Ca3Pt4Cd8 (Fm-3m): theory against experiment

Volume
- calculated, r²SCAN: 20.69 Å³/atom
- calculated, GGA-PBEsol: 20.19 Å³/atom
- lab: 20.55 Å³/atom (293 K, diffraction)